DFT results

* Rh4As4Te3S (Cm, No. 8): hybrid DFT (HSE06) theoretical Eg 0.00 eV
* Sr6AuN (C2/m, No. 12): hybrid DFT (HSE06) theoretical Eg 0.00 eV
* Rb2SeCl4IBr (I4mm, No. 107): SCAN+rVV10 theoretical Eg 1.87 eV
* half-Heusler TiNiSn (F-43m): hybrid DFT (HSE06) theoretical Eg 0.67 eV
* AlNbO4 (Cmmm, No. 65), biaxial ε∥ = -1%, (100) plane: DD-r2SCANH theoretical Eg 3.59 eV
* SnSi7 (P3m1, No. 156), biaxial ε∥ = +2.4%, (0001) plane: hybrid DFT (HSE06) theoretical Eg 0.33 eV
* NaBiTi2O6 (R3), on the lattice of NaBiHf2O6: hybrid DFT (HSE06) theoretical Eg 4.18 eV [expt.: unstrained Bi0.5Na0.5TiO3 (rhombohedral perovskite, R3c): band gap = 3.3 eV]
* Sc3GaN4 (I4/mmm), at 10 GPa: HSE12s theoretical Eg 1.73 eV